Compound & Symmetry & System & Theory & Remark & Result & measured \\
\hline
Cd2SiGeP4 & I-4 & - & OFR2 & - & cell volume per atom 21.7 Å3/atom & - \\
WRu2Cu & P4/mmm & on the lattice of WPt2Cu & mBEEF & - & D(E) averaged from about 0.2 eV below to about 0.2 eV above E_F 1.211 states/eV per atom & - \\
RbNaSe & P4/nmm & - & GGA-PBEsol & - & bulk modulus 21 GPa & - \\
ScTiN & P3m1 & - & GGA-PBEsol & - & bulk modulus 131 GPa & - \\
ordered ZnS0.875Se0.125 & P3m1 & - & PET-MAD-S 1.6 (machine-learned potential) & - & average κ_L at 300 K 18.79 W/(m K); κ_L perpendicular to c at 300 K 20.63 W/(m K); lattice thermal conductivity in the c direction at 300 K 15.13 W/(m K); mean κ_lat of the monoisotopic crystal at T = 300 K 20.02 W/(m K) & - \\
LuSc3Ti2Co6 & Cm & - & GGA-PBEsol & - & cell volume per atom 14.3 Å3/atom & - \\
SrAgCuGe2 & I-4m2 & - & PET-OMat-S (machine-learned potential) & - & G_Hill 35.07 GPa; E_Hill 88.99 GPa; second-order elastic constant C11 113.2 GPa; second-order elastic constant C12 25.65 GPa; second-order elastic constant C13 48.27 GPa; second-order elastic constant C33 108.5 GPa & - \\
LiHfIrSn & F-43m & - & MS2 & - & calculated bandgap 1.79 eV & - \\
HfNiP & P-6m2 & -1.2% biaxial strain in the (0001) plane & r²SCAN-L & - & cell volume per atom 14.2 Å3/atom & - \\
Na4H2O2BrCl & Pm & -3% uniaxial strain along [010] & HSE06 & without LO-TO splitting & highest Γ-point phonon frequency 3819 cm^-1 & - \\
Sc2ZrO & P63/mmc & - & SevenNet-0 (machine-learned potential) & doubtful: it relaxed to a cell whose proportions differ from the given one's by over 8% & second-order elastic constant C11 49.86 GPa; second-order elastic constant C12 361.9 GPa; second-order elastic constant C13 86.20 GPa; second-order elastic constant C33 150.6 GPa; second-order elastic constant C44 17.82 GPa & - \\
Ba2AlGeP & P21/m & - & GGA-PBEsol & without LO-TO splitting & highest Γ-point phonon frequency 336 cm^-1 & - \\
Cs2SeI4 & I4/mmm & - & LAK & - & cell volume per atom 52.4 Å3/atom & - \\
CaAu2Si2 & I4/mmm & on the lattice of CaAu2Ge2 & GGA-PBEsol & - & D(E) averaged from about 0.2 eV below to about 0.2 eV above E_F 0.304 states/eV per atom & - \\
CaRhAl4Si2 & P4/mmm & on the lattice of SrRhAl4Si2 & GGA-PBEsol & - & calculated bandgap 0.00 eV & - \\
Zn3InSnSe2 & R-3m & - & PET-OMat-S (machine-learned potential) & - & G_Hill 12.70 GPa; E_Hill 35.11 GPa; second-order elastic constant C11 58.55 GPa; second-order elastic constant C12 40.10 GPa; second-order elastic constant C13 39.57 GPa; second-order elastic constant C33 107.1 GPa & - \\
Cr2InB2 & Cmmm & +3% uniaxial strain along [010] & HSE06 & - & calculated bandgap 0.00 eV & - \\
GdCuMnGe2 & I-4m2 & -3.6% biaxial strain in the (100) plane, other dimensions held & MVS & - & D(E) averaged from about 0.2 eV below to about 0.2 eV above E_F 0.390 states/eV per atom; spin polarization around the Fermi energy -38.14 %; maximum spin magnetic moment on a single atom 6.841 μ_B & - \\
Ba6ZrTe3Se5 & Fmm2 & - & MACE-MPA-0 (machine-learned potential) & - & bulk modulus 32 GPa & - \\
Mg6Hf2ZrIn3 & C2/m & - & r²SCAN+SOC & - & D(E) averaged from about 0.4 eV below to about 0.4 eV above E_F 0.415 states/eV per atom & - \\
NaFeO6Cl & P312 & - & LDA+U & - & cell volume per atom 10.3 Å3/atom & - \\
CsVSSe2 & P-1 & - & GGA-PBEsol & - & E_form -0.95 eV per atom & - \\
Cu2CdGeSe3Te & Cm & +0.5% uniaxial strain along [010] & r²SCAN & - & strain-induced change in total energy 0.125 meV/atom; σ_uniaxial (tensile > 0) 0.328 GPa & - \\
TiTaNi2Al4 & Pmm2 & -3% uniaxial strain along [001] & EAM (force field) & doubtful: it relaxed to a cell whose proportions differ from the given one's by over 8% & cell volume per atom 15.4 Å3/atom & - \\
Cd3HgSb4As4 & R3m & +3% biaxial strain in the (0001) plane & r²SCAN & - & cell volume per atom 26.7 Å3/atom & - \\
Nb2AuC & R3m & - & PET-OMAD-S (machine-learned potential) & - & cell volume per atom 14.6 Å3/atom & - \\
ordered Cd0.6Zn0.4S0.2Se0.8 & R3m & - & HSE06 & - & E_form -0.79 eV per atom & - \\
AlN & F-43m & -1.5% uniaxial strain along [111] & GGA-PBEsol & - & cell volume per atom 10.4 Å3/atom & unstrained AlN (P63mc): volume = 10.43 Å³/atom (diffraction) \\
LuAuO2 & P63/mmc & - & r²SCAN & doubtful: two programs disagree under PBEsol & birefringence (n_e − n_o) -0.148 & - \\
ilmenite-type ZnSiO3 & R-3 & - & LDA & - & calculated bandgap 3.90 eV & - \\
Al2In2PAsSb2 & Fmm2 & - & r²SCAN+D3(BJ) & - & cell volume per atom 27.6 Å3/atom & - \\
Zr3C2 & C2/m & - & GGA-PBEsol & - & D(E) averaged from about 0.2 eV below to about 0.2 eV above E_F 0.394 states/eV per atom; G_Hill 111.9 GPa; E_Hill 274.1 GPa; polycrystalline Poisson's ratio ν (Hill average) 0.225; longitudinal sound velocity v_l (polycrystalline) 6.986 km s⁻¹; transverse acoustic velocity v_T in polycrystalline form 4.161 km s⁻¹ & - \\